{"formula": "lutetium niobium oxide (LuNbO3)", "sg": "No. 38", "xc": "r²SCAN+rVV10", "volume [Å³ per atom]": 12.2}
{"formula": "nickel beryllium germanide (Ni8BeGe3)", "sg": "No. 6", "xc": "r2SCAN", "volume [Å³ per atom]": 11.0}
{"formula": "potassium zinc vanadium oxide (K2ZnV2O7)", "sg": "No. 113", "xc": "r²SCAN+U", "volume [Å³ per atom]": 16.5}
{"formula": "VFeSb", "sg": "F-43m", "xc": "r2SCAN", "volume [Å³ per atom]": 15.9}
{"formula": "titanium tantalum carbide (Ti4Ta2C5)", "sg": "No. 12", "xc": "r2SCAN", "volume [Å³ per atom]": 11.4}
{"formula": "BaTiSi2O7", "sg": "No. 127", "xc": "r2SCAN", "volume [Å³ per atom]": 13.7, "experimental value": "BaTiSi2O7 (P-1): volume 13.37 Å³/atom (295 K, diffraction)"}
{"formula": "scandium magnesium nitride (Sc4Mg9N3)", "sg": "No. 166", "xc": "r2SCAN", "volume [Å³ per atom]": 18.6}
{"formula": "zirconium titanium oxide (Zr3TiO8)", "sg": "No. 1", "xc": "r2SCAN", "volume [Å³ per atom]": 11.4}
{"formula": "manganese iron boride (MnFe2B4)", "sg": "No. 71", "xc": "r2SCAN", "volume [Å³ per atom]": 7.9}
{"formula": "Sr2AgSc2Ge2VO12", "sg": "No. 15", "xc": "r2SCAN", "volume [Å³ per atom]": 13.7}
{"formula": "Ag6Zn3Si5Te12", "sg": "R3", "xc": "r2SCAN", "volume [Å³ per atom]": 28.9}
{"formula": "hafnium ruthenium copper antimonide (Hf4Ru3CuSb4)", "sg": "No. 215", "xc": "r2SCAN", "volume [Å³ per atom]": 20.4}